Compound; Space group; Case; Functional; Remark; Result; measured
CaH2O2; P-3m1, trigonal; -1.5% biaxial strain in the (0001) plane; PET-OMat-S+D3(BJ) (machine-learned potential); -; mean atomic volume 10.3 A^3/atom; unstrained CaH2O2 (P-3m1): volume 10.97 Å³/atom (298 K, diffraction)
zirconium disulphide; -; 2D sheet; HSE06@PBE; -; CBM depth below vacuum 4.81 eV; -
WMoO6; -; sheet; PBE; doubtful; E_vac − EF 7.90 eV; -
Hf2O8SiSn; I-4m2, tetragonal; -3% biaxial strain in the (001) plane; PBE; -; "lattice parameter along the a axis 6.545 Å; c lattice constant 6.555 Å; volumetric mass density 7.473 g/cm^3; mean distance to the closest neighbouring atom 1.833 Å; shortest Si nearest-neighbour distance 1.653 Å; maximum first-shell Si–neighbour separation r_max 1.653 Å"; -